DFT results

crystal, symmetry, functional, result, measured
Ba₃Mo₂O₈, C2, HSE06 hybrid DFT, max abs(m) in Mo atomic spheres 0.41 μB, -
Ag2HfTi2S6, P-31m, HSE06 hybrid DFT, max abs(m) in Ti atomic spheres 0.76 μB, -
Cs₅P₂Br₂, Cmce, HSE06 hybrid DFT, max abs(m) in P atomic spheres 0.14 μB, -
KTl₂F₈, C2/m, HSE06 hybrid DFT, max abs(m) in F atomic spheres 0.48 μB, -
Li4GaIrO6, C2, HSE06 hybrid DFT, max abs(m) in Ir atomic spheres 0.92 μB; max abs(m) in O atomic spheres 0.17 μB, -
KFe(HPO3)2, P63mc, HSE06 hybrid DFT, max abs(m) in Fe atomic spheres 4.13 μB, -
FeAlCrO₄, C2/c, HSE06 hybrid DFT, max abs(m) in Fe atomic spheres 3.32 μB; max abs(m) in Cr atomic spheres 2.46 μB, -
CuIr₂O₆, P321, HSE06 hybrid DFT, max abs(m) in Cu atomic spheres 1.00 μB; max abs(m) in Ir atomic spheres 0.63 μB; max abs(m) in O atomic spheres 0.35 μB, -
SrCu4TiO(PO4)4, P4212, HSE06 hybrid DFT, max abs(m) in Cu atomic spheres 0.77 μB, -
PbFe(BO₃)₂, R3̄, HSE06 hybrid DFT, max abs(m) in Fe atomic spheres 4.07 μB; max abs(m) in Pb atomic spheres 0.18 μB, -
Ba₂NiOsO₆, P3̄m1, HSE06 hybrid DFT, max abs(m) in Ni atomic spheres 1.76 μB; max abs(m) in Os atomic spheres 0.91 μB; max abs(m) in O atomic spheres 0.15 μB, "ordered moment 1.47 μB (for Ni, 5 K, neutron powder diffraction), ordered moment 0.34 μB (for Os, 5 K, neutron powder diffraction)"
TlBiCo₂Cl₈, R3̄, HSE06 hybrid DFT, max abs(m) in Co atomic spheres 2.56 μB, -
AgIrO₄, P1̄, HSE06 hybrid DFT, max abs(m) in Ir atomic spheres 0.87 μB; max abs(m) in O atomic spheres 0.37 μB; max abs(m) in Ag atomic spheres 0.35 μB, -
C6H12CaMnO12, C2/c, HSE06 hybrid DFT, max abs(m) in Mn atomic spheres 4.27 μB, -
Rb₂NiCrS₄, Fddd, HSE06 hybrid DFT, max abs(m) in Cr atomic spheres 1.49 μB; max abs(m) in Ni atomic spheres 1.16 μB, -
Cs3AgCa2F9, C2/m, HSE06 hybrid DFT, max abs(m) in Ag atomic spheres 0.64 μB; max abs(m) in F atomic spheres 0.10 μB, -
Cs₃UBr₂Cl₆, C2/m, HSE06 hybrid DFT, max abs(m) in U atomic spheres 1.07 μB, -
TlSnVBr6, P312, HSE06 hybrid DFT, max abs(m) in V atomic spheres 2.44 μB; max abs(m) in Sn atomic spheres 0.18 μB, -
Fe₂MoO₄, C2/m, HSE06 hybrid DFT, max abs(m) in Fe atomic spheres 3.76 μB; max abs(m) in Mo atomic spheres 1.70 μB, -
RbTlFeBr4, P21, HSE06 hybrid DFT, max abs(m) in Fe atomic spheres 3.52 μB, -
Cu₄VCl₆F, Cm, HSE06 hybrid DFT, max abs(m) in V atomic spheres 1.85 μB, -
Ca₂Ni₉O₁₃, C2/m, HSE06 hybrid DFT, max abs(m) in Ni atomic spheres 1.68 μB; max abs(m) in O atomic spheres 0.15 μB, -
Li₂NbF₆, P3̄1m, HSE06 hybrid DFT, max abs(m) in Nb atomic spheres 0.51 μB, -
SrAg₂ScF₈, P1̄, HSE06 hybrid DFT, max abs(m) in Ag atomic spheres 0.34 μB; max abs(m) in F atomic spheres 0.11 μB, -